Within LDA, sodium nitrate (NaNO₃) (space group R32) is found to have a volume of 12 Å3/atom. Experiment gives NaNO3 (R-3c) a volume of 12.69 Å³/atom (diffraction).

Ba₂MoCuN (space group P4/mmm) was studied in HSEsol (remark: doubtful), where its volume equals 26 Å3/atom.